Formula, Space group, System, Functional, Remark, Result, measured
Ti2Pt2GeSi, R3m, "+2% biaxial strain in the (11-20) plane, other dimensions held", PBE0, -, computed smallest direct gap 2.639 eV, -
Mn6RuPtN2, P4/mmm, -, PBE, doubtful, magnetic moment 1.21 μB/atom, -
Mg₃Cd₃S₅Te, No. 156, -, PBEsol, -, volume 25.0 Å³/atom, -
MoO₃, -, two-dimensional (2D) nanosheet, PBE, -, electron affinity 6.62 eV, -
ordered Sn₀.₁Si₀.₄Ge₀.₅, No. 82, -, PBEsol, -, volume 22.6 Å³/atom, -
ZnPbS₂, No. 156, -, PBE+U, -, electron effective mass 0.47 m_e, -
Na₃P, No. 225, -, PBEsol, -, volume 20.8 Å³/atom, "Na3P (P63/mmc): volume 23.32 Å³/atom (165 K, diffraction)"
A15 Zr3Au, Pm-3n, -2% biaxial strain in the (110) plane, optB88-vdW, -, density of states within about 0.2 eV of the Fermi level 1.102 states/eV per atom, -